First-principles data

At the r²SCAN level, Rb2HgF6 (rubidium mercury fluoride) (space group Fm-3m, no. 225) shows a volume of 17.7 Å³ per atom. According to HSE06+D3, SnO (tin oxide) (space group Cmce, no. 64) (pressurized to 6 GPa) has a volume of 15.4 Å³ per atom. Experimentally, SnO (P4/nmm) at ambient pressure has a volume of 17.48 Å³/atom (diffraction).